DFT results

hafnium zirconium sulfide Hf2ZrS6 (R-3), +2.25% (0001) biaxial strain; DFT-PBE; calculated VBM–CBM gap 0.9 eV
tantalum nitride TaN (P63mc); DFT-PBEsol; formation energy -0.9 eV atom⁻¹; vs experiment: TaN (hexagonal): formation enthalpy -251 kJ/mol (298 K)
CuO (Fm-3m), at 16 GPa; DFT-PBEsol; calculated VBM–CBM gap 0.0 eV
ceria (CeO2) (Fm-3m), [110]–[001] shear strain: +1.5%; DFT-PBE; ΔE vs. the undeformed cell 0.454 meV per atom; tangential stress 0.742 GPa
Ag-Pd-Ni-Sn compound Ag4PdNiSn2 (Pm), +1% (001) biaxial strain; DFT-PBEsol; longest Sn–neighbour distance in the first coordination sphere 2.995 Å; ε_⊥ (normal to the (001) plane) -1.356 %
Zr5CN4 (C2/m), +3% biaxial strain in the (100) plane; DFT (LDA); calculated VBM–CBM gap 0.0 eV
Li3SbO4 (Pmn21); MACE-MPA-0 (machine-learned potential) (remark: without LO-TO splitting); highest optical phonon frequency at Γ 711 cm-1
ZnP2O6 (C2/c), [001]–[010] shear strain: +4.5%; SevenNet-0+D3(BJ) (machine-learned potential); ΔE vs. the undeformed cell 3.419 meV per atom; tangential stress 2.100 GPa
BC8 Si, +1% (001) biaxial strain; EDIP (force field); average volume per atom 19 Å3/atom; vs experiment: unstrained Si (Ia-3): volume 18.26 Å³/atom (diffraction)
cesium cobalt hafnium fluoride CsCoHfF7 (Cmcm); PBE+U; largest local spin magnetic moment μ_spin 2.810 μ_B
alpha-VSO5 (P4/n), spins ferromagnetic; DFT (LDA); largest local spin magnetic moment μ_spin 1.096 μ_B
indium gallium aluminum phosphide InGaAlP3 (Imm2); PET-OMAD-S (machine-learned potential) (remark: without LO-TO splitting); highest optical phonon frequency at Γ 422 cm-1